DFT results

With LDA, we obtain for a (11-20) slab of hexagonal FeSe (7.7 Å film) an E_vac − E_F of 5.3 eV. As measured, FeSe (P4/nmm) has a work function of 5.05 eV (on the (001) face, by laser photoemission, on a cleaved crystal).

With GGA-PBE, we obtain for a (11-20) slab of PdNiIn3 (space group P3m1) (6.7 Å film) a calculated VBM–CBM gap of 0.0 eV.

With r2SCAN+D3(BJ), we obtain for a free-standing 2D crystal of tetradymite-type Bi2Te2Se (1 layer) a reciprocal of the direction-averaged inverse hole effective mass of 0.340 m₀.

Calculations on a (11-20) slab of ordered K0.5Na0.5I (space group R-3m) (9.4 Å film) with LDA yield an ionization potential of 5.4 eV.

Calculations on Br substituting for S in Sn2SSe (space group Pmn21) (1 in 8) with LDA yield a calculated largest E_g near the Fermi energy of 0.401 eV and a calculated E_gap (HOMO-LUMO) of 0.000 eV.

Calculations on ordered Cd0.5Zn0.5Se (space group Pmc21) with LDA yield a V/N of 25 Å3/atom.

With MEAM (force field), we obtain for CoNi (space group R-3m) a V/N of 11 Å3/atom.

Calculations on the point defect N_O (site 3 of 4) in HfSn3O8 (space group P2/m) (12.5% N) with LDA (remark: doubtful) yield a calculated largest E_g near the Fermi energy of 0.484 eV.

With HSE06, we obtain for a free-standing 2D crystal of α-SnSe (space group Pnma) (3 layers) (remark: doubtful: the step to a band edge, which was taken from another method's bands, may not hold here) a calculated VBM–CBM gap of 1.2 eV. Experiment gives SnSe (alpha phase, Pnma) a band gap of 1.4 eV (few layers, film, 6 layers, 4.2 K, scanning tunneling spectroscopy).

Calculations on a (100) slab of ordered Ga0.25Al0.75 (space group P21/m) (6.6 Å film) with PET-OMat-S (machine-learned potential) yield an E_surf of 0.6 J/m².

Calculations on In substituting for Si in willemite-II Si3N4 (space group I-43d) (1 in 12) with rSCAN yield a total spin magnetic moment of the cell of 1 μ_B and a max. atomic spin moment m_s of 0.090 μ_B.

Calculations on a (001) slab of zabuyelite (Li2CO3) (space group C2/c) (11.5 Å film) with GGA-PBE yield an average nearest-neighbor distance of 1.497 Å, an extent of the slab's atomic coordinates along the surface normal of 9.113 Å and a minimum atomic pair distance r_min of 1.287 Å.

With PBE0@PBE, we obtain for HfSSe (space group P-3m1) a calculated largest E_g near the Fermi energy of 1.812 eV and a calculated E_gap (HOMO-LUMO) of 1.812 eV.

Calculations on PtAgCu3 (space group R3m) with EAM (force field) yield a stiffness matrix element C44 of 32.18 GPa, a ν_H of 0.379, an aggregate compressional wave velocity V_P of 3.968 km s⁻¹, a polycrystalline shear wave velocity of 1.754 km s⁻¹ and a Θ_D (elastic) of 247.4 K.

Calculations on In2GaAlO6 (space group P-6m2) with HSEsol yield a calculated largest E_g near the Fermi energy of 3.436 eV and a calculated E_gap (HOMO-LUMO) of 3.436 eV.

With LDA, we obtain for the point defect V_W^{0} in TaWS4 (space group P-6m2) (24-atom cell) a density of states within about 0.4 eV of the Fermi energy of 0.641 states/eV per atom.

Calculations on a (100) slab of Ga2NAs (space group Pmn21) (5.4 Å film) with GGA-PBEsol yield an ionization potential of 5.2 eV.

Calculations on a (11-20) slab of ordered ZnS0.5Se0.5 (space group P3m1) (3.9 Å film) with GGA-PBE yield an ionization potential of 6.2 eV.

With GGA-PBE, we obtain for a (100) slab of Mg2CaSn2S5 (space group I4/mmm) (8.0 Å film) a calculated VBM–CBM gap of 1.4 eV.

With GGA-PBE, we obtain for a neutral Ge-on-Sn antisite (next to 3 C and 1 Ge) in Sn2Si3C4Ge (space group Cm) (30-atom cell, from the pure elements) a defect formation energy of -0.5 eV.

Calculations on the (001) surface of Ti2C (space group Fd-3m) (4.3 Å film) with LDA yield an E_surf of 2.3 J/m².

Calculations on the point defect Al_Hg in ZnHgSSe (space group Pmm2) (1 in 8) with PBE+D3(BJ) (remark: doubtful: it includes the strain energy of another functional's geometry) yield a ΔE_sub of -1.0 eV.

Calculations on a (11-20) slab of InAlAsSb (space group R3m) (6.5 Å film) with PET-MAD-S 1.6 (machine-learned potential) yield an E_surf of 0.5 J/m².

With GGA-PBEsol, we obtain for Mg3ZnGe2O8 (space group P-3m1) a bulk modulus B of 121 GPa.